crystal & symmetry & method & atomic volume [A^3/atom] & measured \\
\hline
magnesium zirconate & R3c, no. 161 & r²SCAN & 11 & - \\
CsK2Ho(PO4)2 & P-3m1, no. 164 & r²SCAN & 16 & volume = 16.04 Å³/atom (293 K, diffraction) \\